{"formula": "orthorhombic Co2TiZr2Si3", "sg": "Cmc21", "case": "+1% biaxial strain in the (001) plane", "xc": "BEEF-vdW", "density of states within about 0.4 eV of the Fermi level [states/eV per atom]": 0.807}
{"formula": "orthorhombic AgGaTe2 (silver gallium telluride)", "sg": "Amm2", "case": "-2.4% uniaxial strain along [010]", "xc": "DFT-r2SCAN", "density of states within about 0.4 eV of the Fermi level [states/eV per atom]": 0.234, "energy relative to the unstrained cell [meV/atom]": 1.861, "uniaxial stress, positive in tension [GPa]": -0.847}
{"formula": "tetragonal Al3MgZn4Rh4Ir4", "sg": "P-42m", "xc": "DFT-PBEsol", "remark": "doubtful", "density of states within about 0.4 eV of the Fermi level [states/eV per atom]": 0.399}
{"formula": "Ce3Pt4Ge2Si2", "sg": "Immm", "case": "at 3 GPa", "xc": "DFT-PBEsol", "density of states within about 0.4 eV of the Fermi level [states/eV per atom]": 2.426, "spin polarisation near the Fermi level [%]": 9.65, "largest spin moment on one atom [μB]": 0.259}
{"formula": "rhombohedral Bi6RuO12", "sg": "R-3", "xc": "DFT-PBEsol", "density of states within about 0.4 eV of the Fermi level [states/eV per atom]": 0.270, "spin polarisation near the Fermi level [%]": 27.24, "largest spin moment on one atom [μB]": 1.015}
{"formula": "TaW3Se6Te2", "sg": "P-6m2", "xc": "DFT (LDA)", "remark": "doubtful: the average over energy may be far from the value at the Fermi level itself, and can even change the other way", "density of states within about 0.4 eV of the Fermi level [states/eV per atom]": 0.265}
{"formula": "low-temperature orthorhombic NiLa2O4", "case": "at 5 GPa", "xc": "DFT-PBEsol", "density of states within about 0.4 eV of the Fermi level [states/eV per atom]": 0.259, "spin polarisation near the Fermi level [%]": -40.37, "largest spin moment on one atom [μB]": 0.411, "observed": "NiLa2O4 (Cmce) at ambient pressure: ordered moment = 1.7 μB (for Ni, roughly, by neutron diffraction)"}
{"formula": "rhombohedral In2Ta3S6", "sg": "R32", "xc": "DFT-r2SCAN", "remark": "doubtful: this method may have relaxed the cell to another structure than the given one", "density of states within about 0.4 eV of the Fermi level [states/eV per atom]": 0.253}